Calculated properties

Crystal  Space group  System  Theory  Remark  Result  lab value
AlW₃Nb₃Ti  R3, No. 146  +0.75% uniaxial strain along [11-20]  r2SCAN  -  calculated band gap E_g 0.00 eV  -
PbHg3S2Se2  Fmm2  -  r2SCAN  -  volume per atom 29.9 Å3/atom  -
Hg₂CdMgSe₄  Pmm2, No. 25  -  SCAN+rVV10  -  directionally averaged hole effective mass (harmonic mean) 0.149 m₀  -
NiTaB  Cmcm, No. 63  at 2 GPa  r2SCAN  -  density of states N(E) averaged over approximately E_F ± 0.2 eV 0.322 states/eV per atom  -
Ni5In3  Cmmm  -1.6% biaxial strain in the (010) plane  HSEsol  -  calculated band gap E_g 0.00 eV  -
ZnBiPTe  R-3m, No. 166  -  r2SCAN+D3(BJ)  -  calculated band gap E_g 0.67 eV  -
CeLaCd3Pb3  P-4m2  -  r2SCAN  -  ΔE_f -0.42 eV per atom  -
Ru₅MoSi₄  P4/mmm, No. 123  -  HSE06  -  lowest zone-center optical phonon frequency (negative if imaginary) 35.43 cm^-1  -
AuTlRb₂H₆  Fm-3m, No. 225  -  r2SCAN  -  bulk modulus B_0 26 GPa  -
BaSeBr  Immm  -  PBEsol  without LO-TO splitting  highest phonon wavenumber at q = 0 (without LO–TO splitting) 271 cm^-1  -
Au₃PdRbC₆N₆  P312, No. 149  -  r2SCAN  -  volume per atom 19.5 Å3/atom  -
KMnVF6  P312  -  CHGNet 0.3.0 (machine-learned potential)  -  bulk modulus B_0 20 GPa  -
ZnMg₄SeTe₄  I-4m2, No. 119  -  HSE06  -  calculated band gap E_g 2.75 eV  -
BaSrPt2Ge6  Amm2  -  HSEsol  doubtful  density of states N(E) averaged over approximately E_F ± 0.2 eV 0.285 states/eV per atom  -
ZnHg₂Cd₃Te₆  P3m1, No. 156  +2.4% biaxial strain in the (0001) plane, other dimensions held  HSE06  -  calculated E_g^dir 0.649 eV; direction-averaged in-plane stress σ_ip (positive for tension) 2.025 GPa  -
TiCd₆O₈  Fm-3m, No. 225  at 6 GPa  HSE06  -  calculated E_g^dir 1.774 eV; directionally averaged hole effective mass (harmonic mean) 0.804 m₀  -
Sr₂SH₂  I4/mmm, No. 139  -  PBEsol  -  Debye temperature (elastic) 314.9 K  -
Ga₄Cu₄Se₇Te  P3m1, No. 156  -  vdW-DF-cx  -  density of states N(E) averaged over approximately E_F ± 0.4 eV 0.535 states/eV per atom  -
GaMnNb  I4mm, No. 107  on the lattice of VMnGa  AM05+SOC  -  calculated band gap E_g 0.00 eV  -
iron monosilicide (FeSi)  Pm-3m, No. 221  -1.5% uniaxial strain along [001]  PBEsol  -  density of states N(E) averaged over approximately E_F ± 0.2 eV 0.352 states/eV per atom; energy relative to the unstrained structure 3.122 meV/atom; uniaxial stress σ (positive in tension) -6.505 GPa  -
MgSnSSe  P63mc  on the lattice of CdSnSSe  r2SCAN+rVV10  -  calculated band gap E_g 1.45 eV  -
TlGaSSe  P63mc  -  HSE06+D3(BJ)  -  calculated band gap E_g 0.86 eV  -
Al₃B₃P₄As₂  P3m1, No. 156  -  r2SCAN  -  bulk modulus B_0 104 GPa  -
BaAuGe3  I4mm  -  LAK  -  calculated band gap E_g 0.00 eV  -
GaAgSO  Pc, No. 7  P1 order with 50% unlike pairs  PBEsol  -  ΔE_f -0.84 eV per atom  -
Hf2FePtSb2  I-42d  +1.2% biaxial strain in the (001) plane  r2SCAN  -  energy relative to the unstrained structure 4.967 meV/atom; direction-averaged in-plane stress σ_ip (positive for tension) 3.283 GPa  -
wolframite-type nickel molybdate  P2/c, No. 13  +1.6% uniaxial strain along [010]  M06-SX  -  largest on-site spin moment 1.769 μB  unstrained NiMoO4 (C2/m): ordered moment = 1.45 μB (for Ni, 1.5 K, neutron powder diffraction)
AgCu₂  I4/mmm, No. 139  -  PBEsol  -  density of states N(E) averaged over approximately E_F ± 0.2 eV 0.285 states/eV per atom; Fermi-surface average of v_F 10.27 10⁵ m/s; G_H 39.97 GPa; modulus of elasticity (Hill average) 109.8 GPa; c11 201.3 GPa; c12 98.67 GPa  -
InTi₄As₃  P6₃/mmc, No. 194  -  MACE-MPA-0 (machine-learned potential)  -  G_H 52.39 GPa; modulus of elasticity (Hill average) 133.4 GPa; c11 158.6 GPa; c12 71.02 GPa; c13 76.82 GPa; c33 121.2 GPa  -
CrAlCa₂F₁₀  P-1, No. 2  -  HSE06  -  largest on-site spin moment 2.853 μB  -
ordered Ta₂.₅Nb₀.₅S₄  Pm, No. 6  -  r2SCAN  -  volume per atom 19.3 Å3/atom  -
Na6Bi2SC4O16  Fd-3  -  r2SCAN  -  volume per atom 12.8 Å3/atom  -